Simulation summary

Formula	Space group	lab value	Functional	Volume [Å³ per atom]
NaMgPd2Sb2	P-4m2	-	r2SCAN	21.4
Si4CH3Br	P3	-	HSE06+D3	15.8
MgMn2As2	P-3m1	-	r2SCAN+rVV10	19.3
Ge1 I3 Rb1	Pna2₁	Ge1 I3 Rb1 (Pm-3m): volume 43.07 Å³/atom (diffraction)	r2SCAN+rVV10	40.6
KCaBr₃ (potassium calcium bromide)	Cmcm	-	r2SCAN+rVV10	31.4
aluminogermanate sodalite Li₄Al₃Ge₃O₁₂Cl	-	-	r2SCAN	13.8
CsRu₂B₂ (cesium ruthenium boride)	I4/mmm	-	r2SCAN	20.7
ThBeSi (thorium beryllium silicide)	P6₃/mmc	-	r2SCAN+rVV10	19.0